Computed values

B2AsP (space group I-42d), (211) surface by DFT-r2SCAN (remark: may be polar) -> surface energy σ 1.9 J/m^2
Mg2IrAg (space group #194) by DFT-r2SCAN -> ΔEf 0.1 eV/atom
Pb2CuGaO4 (space group #14) by r2SCAN+U -> average volume per atom 15 Å3/atom
(0001)-oriented BaSr2As surface (space group #166) by r2SCAN+rVV10 -> surface energy σ 0.3 J/m^2
SeS (space group #154) by DD-r2SCANH with spin-orbit coupling -> DD-r2SCANH minimum direct gap minus fundamental gap 0.26 eV
NiAs-type MgSe (space group #194) by r2SCAN+rVV10 -> K0 68 GPa [experiment: MgSe (Fm-3m): bulk modulus 62.8 GPa (powder, energy-dispersive X-ray diffraction under pressure)]
RuOsAl6 (space group Cmmm) by DFT-HSE06 -> average volume per atom 17 Å3/atom
La16Al15SbO48 (space group #146) by DFT-r2SCAN -> average volume per atom 11 Å3/atom
Ti2NbC3 (space group P-3m1) by linear response in r2SCAN -> electron-phonon coupling parameter λel-ph 0.50
MgGe2Br6 (space group #205) by DFT-HSE06 -> net magnetization 0.0 μ_B/atom
wurtzite GaN by DFT-HSE06 -> calculated electronic band gap 3.2 eV [experiment: band gap 3.44 eV (wurtzite, 300 K)]
Li5CuSb2 (space group #115), temperature: 300 by Boltzmann equation in PET-MAD, on a structure that the potential relaxed and DFT didn't -> wave-like tunneling fraction of κL at 300 K from the Boltzmann transport equation with a machine learning potential 23.26 %, 4ph share of the total scattering rate of heat-carrying phonons at 300 K (phonon BTE with an ML potential) 20.6 %, Λ50 at 300 K (phonon BTE, MLIP) 5.9 nm, phonon thermal conductivity along a at 300 K from the BTE with MLIP force constants 1.29 W/(m·K), phononic thermal conductivity κph parallel to the crystallographic b axis at 300 K from the BTE with a machine learning potential (MLP) 1.29 W/(m·K), MLIP-based BTE lattice thermal conductivity along c at 300 K 1.16 W/(m·K)
(010)-oriented Ag2AuGe2Si3P6 surface (space group #8) by DFT-r2SCAN -> vacuum work function 4.6 eV
Cs3NiO3 (space group #2), temperature: 300 by Boltzmann equation in PET-OMat, on a structure that the potential relaxed and DFT didn't -> average fractional linewidth Γ/ω at T = 300 K from the phonon BTE with an ML potential 8.12 %
NaGaSnP2 (space group #160) by DFT-HSE06 -> ΔEf -0.4 eV/atom
(10-12)-oriented LiPdGa surface (space group #164) by DFT-r2SCAN -> surface energy σ 1.1 J/m^2